According to GGA-PBEsol, SSe3Zr2 in No. 5 (constrained to the Sn2SSe3 lattice) has a mh* (harmonic average over directions) of 1.983 m_0.

According to GW (G₀W₀@PBEsol), Al3AsP2 in No. 119 has a theoretical band gap of 2.18 eV.

According to GGA-PBEsol, Al2Te3 in No. 146 has a mean atomic volume of 31.0 Å³ per atom.

At the GGA-PBEsol level, Li2CaGeO4 in I-42m (-0.5% biaxial strain in the (001) plane) shows a unit cell dimension a of 5.100 angstrom, a lattice constant c of 6.613 angstrom, a density ρ of 3.679 g/cm3, a mean distance to the closest neighbouring atom of 1.888 angstrom, a d_min(O–first shell) of 1.771 angstrom and a maximum first-shell bond length around oxygen of 1.952 angstrom. When unstrained Li2CaGeO4 (I-42m) is measured, a = 5.141, c = 6.595 Å (diffraction).